BEEF-vdW gives a (11-20)-oriented surface of N3YZr2 (P-3m1) (9.8 Å thick film) a calculated band gap of 0.00 eV. DFT (r2SCAN) gives AgBiBrCs2I5 (I4mm) a volume of 43.4 Å³ per atom. hybrid DFT (HSE06) gives a (100)-oriented surface of Ni2PtW (I-4m2) (5.5 Å thick film) (remark: doubtful: it includes the strain energy of another functional's geometry) a surface energy of 2.93 J/m². DFT (r2SCAN) gives a neutral Au monovacancy (11-fold site) in Au7Cu2 (P-62m) (27-atom simulation cell, Au-rich chemical potentials) a formation energy of 0.33 eV. rVV10 predicts that a (100)-oriented surface of PtTe5 (P2/m) (15.3 Å thick film) (remark: doubtful: it includes the strain energy of another functional's geometry) has a surface energy of 0.42 J/m². DFT (r2SCAN) gives a (11-20)-oriented surface of platinum monoboride (P-3m1) (9.2 Å thick film) a calculated band gap of 0.00 eV. AM05 gives chalcopyrite ZnSnAs2 (I-42d) a calculated gap between filled and empty levels of 0.016 eV. PBE0 predicts that a C-on-Ge substitution (next to 2 Si and 2 Sn) in Ge2Si7Sn3 (Pm) (1 of 4 replaced) has a calculated widest gap near the Fermi level of 0.845 eV and a calculated gap between filled and empty levels of 0.845 eV. DFT (r2SCAN) gives Si substituting for Ga (site 3 of 4) in Ga4AlPSb4 (R3m) (1 in 12) a lattice constant a of 4.269 Å, a lattice constant c of 51.91 Å, a mean distance from the doped site to its 4 nearest neighbours of 2.611 Å and a change in volume per atom of 0.409 %. r2SCAN+D3(BJ) predicts that TiBr2Cl (Ama2) has a formation energy of -1.73 eV per atom. r2SCAN+D3(BJ) gives a (10-10)-oriented surface of MgNY3 (R-3c) (7.9 Å thick film) a surface energy of 1.43 J/m². PBEsol+D3 predicts that a (010)-oriented surface of Cd5O6Zn (C2/m) (14.7 Å thick film) has a work function of 4.62 eV. DFT (r2SCAN) predicts that a Ti-on-Mo substitution in scheelite-type calcium molybdenum oxide (1 of 8 replaced) has a calculated widest gap near the Fermi level of 3.133 eV and a calculated gap between filled and empty levels of 0.000 eV. Experiment gives undoped CaMoO4 (I41/a) a band gap of 4.76 eV (single crystal, optical absorption edge). GAM predicts that Al5Fe4Ga (P4/mmm) has a density of states within about 0.4 eV of the Fermi level of 0.843 states/eV per atom, a spin polarisation near the Fermi level of -34.95 % and a largest spin moment on one atom of 1.799 μB. hybrid DFT (HSE06) predicts that a neutral Fe-on-Sc antisite in Sc2Fe3Ir (R-3m) (24-atom cell, from the pure elements) (remark: doubtful: it includes the strain energy of another functional's geometry) has a formation energy of 1.00 eV. DFT (PBEsol) predicts that Cl4Cs2I2Te (I4/mmm) has a median energy of the optical transitions of 4.592 eV.